Computed values

* La₂PtGe₃ [No. 44], using the La₂PtSi₃ cell parameters: PET-OMAD-S (machine-learned potential) (remark: without LO-TO splitting) highest-frequency Γ mode without LO–TO splitting 291 1/cm
* Cu2GeTe3 [Imm2]: PET-OMAD-S (machine-learned potential) (remark: without LO-TO splitting) highest-frequency Γ mode without LO–TO splitting 214 1/cm
* ordered Mg₀.₅Cd₀.₂₅Hg₀.₂₅Se [No. 6], using the Mg₂CdHgTe₄ cell parameters: GGA-PBEsol (remark: without LO-TO splitting) highest-frequency Γ mode without LO–TO splitting 268 1/cm
* Mo5RuRhAl [Pmm2]: PET-OMat-S (machine-learned potential) (remark: without LO-TO splitting) highest-frequency Γ mode without LO–TO splitting 362 1/cm
* ZrS₂ [No. 186]: rVV10 (remark: without LO-TO splitting) highest-frequency Γ mode without LO–TO splitting 332 1/cm [lab value: ZrS2 (1T trigonal, P-3m1): highest zone-centre phonon = 334 cm⁻¹ (300 K, micro-Raman spectroscopy)]
* MgCdZnTe₃ [No. 44]: r²SCAN (remark: without LO-TO splitting) highest-frequency Γ mode without LO–TO splitting 275 1/cm
* CdAlAsSe [No. 160]: r²SCAN (remark: without LO-TO splitting) highest-frequency Γ mode without LO–TO splitting 346 1/cm
* PtSi₂ [No. 225]: optB86b-vdW (remark: without LO-TO splitting) highest-frequency Γ mode without LO–TO splitting 295 1/cm